DFT results

Within MS2, chalcopyrite CuAlS2 (I-42d) is found to have a bulk modulus of 88 GPa. When it is measured, the bulk modulus is 99 GPa (300 K, X-ray diffraction under pressure). Within r2SCAN, Pb3Bi(PO4)3 (No. 9) is found to have a formation energy of -2.05 eV per atom. Within B3LYP, NbS2Cl2 (No. 12) (based on the r²SCAN-rVV10 crystal structure) (remark: it relaxed far from the starting structure) is found to have a theoretical band gap of 2.82 eV. In experiments on it, the band gap is 1.89 eV (single crystal, 298 K, indirect, optical absorption). TiRh3 (Pm-3m) was studied in r2SCAN, where its longitudinal speed of sound equals 6.43 km/s, its transverse speed of sound equals 3.63 km/s and its Debye temperature equals 495 K. In experiments on it, the Debye temperature is 526 K (calorimetric). rock-salt magnesium oxide was studied in LAK, where its volume equals 9.3 Å³ per atom. Measurements on it find a volume of 9.34 Å³/atom (diffraction). Within r2SCAN+U, ilmenite NiTiO3 (R-3) (remark: without LO-TO splitting) is found to have a highest zone-center phonon of 706 cm⁻¹. Measurements on NiTiO3 (R-3) find a highest zone-centre phonon of 705 cm⁻¹ (powder, Raman spectroscopy). Within PBE, fcc calcium (No. 225) is found to have an elastic constant C33 of 22.3 GPa, an elastic constant C44 of 13.1 GPa and an elastic constant C66 of 13.1 GPa. Measurements on it find a C44 of 16.3 GPa (inelastic neutron scattering). delafossite AgInO2 (R-3m) (on the r2SCAN structure) was studied in PBE0, where its theoretical least direct gap equals 3.24 eV. Experimentally, AgInO2 (R-3m) has a smallest direct gap of 3.0 eV (3-layer polytype, powder, diffuse reflectance). Within PBEsol, chalcopyrite AgInSe2 (I-42d) is found to have a volume of 27.3 Å³ per atom. Experiment gives it a volume of 27.27 Å³/atom (diffraction). Within r2SCAN+D3, skutterudite EuOs4Sb12 is found to have a spin moment of Eu of 6.86 μB and a spin moment of Os of 0.13 μB. titanium aluminum carbide 312 (Ti3AlC2) (No. 194) was studied in r2SCAN, where its lattice constant a equals 3.069 Å and its lattice constant c equals 18.631 Å. When Ti3AlC2 (P63/mmc) is measured, a = 3.072 Å (hexagonal MAX phase (312), synchrotron powder XRD). Within r2SCANh, X2-Y2SiO5 (C2/c) is found to have an electronic permittivity of 3.19. In the lab, Y2SiO5 (C2/c) shows an electronic permittivity of 3.11 (least principal value, infrared generalized ellipsometry). Cs2CdSn3Se8 (No. 19) was studied in rVV10, where its theoretical band gap equals 0.77 eV. When it is measured, the band gap is 2.16 eV (orthorhombic). rock-salt SrO (Fm-3m) was studied in PBE, where its elastic constant C33 equals 160 GPa, its elastic constant C44 equals 54.4 GPa and its elastic constant C66 equals 54.4 GPa. Experiment gives it a C44 of 56 GPa. Within optB88-vdW, Cr3Si-type Mo3Al is found to have a formation energy of -0.23 eV per atom. Within rev-vdW-DF2, alpha-lithium iridate (No. 12) is found to have a magnetic moment of 0.16 μB per atom. spinel cadmium ferrite was studied in r2SCAN, where its formation energy equals -1.53 eV per atom. In experiments on it, the formation enthalpy is -1069.8 kJ/mol. orthorhombic gadolinium orthoferrite was studied in B3LYP, where its theoretical band gap equals 3.54 eV. Measurements on it find a band gap of 2.21 eV (powder, UV-vis absorption). KAg2PS4 (No. 121) (structure from r2SCAN relaxation) was studied in LC-ωPBE, where its theoretical band gap equals 7.34 eV. Measurements on it find a band gap of 2.92 eV (powder, optical absorption edge). Within LDA, wolframite-type zinc tungstate (remark: without LO-TO splitting) is found to have a highest zone-center phonon of 897 cm⁻¹. Experimentally, it has a highest zone-centre phonon of 906.9 cm⁻¹ (wolframite, highest Raman-active mode (Ag); infrared modes not listed, Raman spectroscopy). Within r2SCAN+U, at 300 K with vibrations, MnSiO3 (P21/c) is found to have a volume of 11.7 Å³ per atom. Experiment gives MnSiO3 (P21/c) a volume of 11.39 Å³/atom (diffraction). Within revPBE, ErAu2 (No. 139) is found to have a formation energy of -0.88 eV per atom. Within PBE+D3, TlAgTe2 (No. 119) is found to have a volume of 28.2 Å³ per atom. Experimentally, it has a volume of 29.23 Å³/atom (diffraction). Within HSE06, orthorhombic CsPbBr3 (Pnma) is found to have an electronic permittivity of 3.84.